According to DFT-r2SCAN, triclinic Li₄ZrNbTe₂O₁₂ in P1, no. 1 has a cell volume per atom of 11 Å3/atom.

According to DFT-r2SCAN, MnTiO3 in Pnma has a cell volume per atom of 10 Å3/atom. As measured, MnTiO3 (R-3) has a volume of 10.89 Å³/atom (diffraction).